PBEsol gives D03 Fe3Ga (shear strain of +2.25% between the [001] and [110] directions) a calculated VBM–CBM gap of 0.00 eV. GW (G0W0 from PBE) predicts that BiSBr (P21/m) ((100) biaxial strain, ε = +0.8%) has a calculated VBM–CBM gap of 2.22 eV. Experimentally, unstrained BiSBr (Pnma) has a band gap of 1.95 eV (experimental value quoted from Springer Materials).